Computed values

Li3FeN2 (space group Ibam) by MACE-MPA-0 (machine-learned potential) => bulk elastic modulus 94 GPa
ZrVN2 (space group P-6m2) by PET-OMat-S (machine-learned potential) => bulk elastic modulus 250 GPa
monoclinic LuScAl2O6 (space group P2_1/c) by SevenNet-0+D3(BJ) (machine-learned potential) => bulk elastic modulus 151 GPa
CuInHfTiO6 (space group R3) by SevenNet-l3i5 (machine-learned potential) => bulk elastic modulus 127 GPa
Nb3Co3Ge2Si (space group P-6) by MACE-MPA-0 (machine-learned potential) => bulk elastic modulus 199 GPa
rock-salt ScN (space group Fm-3m) by LDA => bulk elastic modulus 219 GPa; vs experimental value: bulk modulus 221 GPa (powder, synchrotron XRD in a diamond anvil cell to 53.9 GPa)
rhombohedral Hg6SSe5 (space group R3), on the lattice of Cd6SSe5 by r2SCAN => bulk elastic modulus 54 GPa
tetragonal RuCuAl2 (space group P4/mmm) by PBE => bulk elastic modulus 157 GPa
tetragonal ordered Ta0.5Nb0.5S4 (space group P422) by PBE => bulk elastic modulus 70 GPa
orthorhombic InBi (indium bismuthide) (space group Pmmn) by r2SCAN => bulk elastic modulus 47 GPa
rock-salt HfN (space group Fm-3m) by BLYP => bulk elastic modulus 249 GPa; vs experimental value: bulk modulus 260 GPa
orthorhombic ordered Sc0.8Al0.2N (space group Immm) by PBEsol => bulk elastic modulus 218 GPa
tetragonal ordered Zn2Ge0.5Si0.5O4 (space group I-4) by PBE => bulk elastic modulus 123 GPa
rhombohedral Sc3Ga3WO12 (space group R3) by PET-OMAD-S (machine-learned potential) => bulk elastic modulus 144 GPa
Mg2Zn4S3Se3 (space group P3m1) by PET-MAD-S 1.6 (machine-learned potential) => bulk elastic modulus 61 GPa
trigonal AuCu5Sn6 (space group P-3m1) by SevenNet-l3i5 (machine-learned potential) => bulk elastic modulus 74 GPa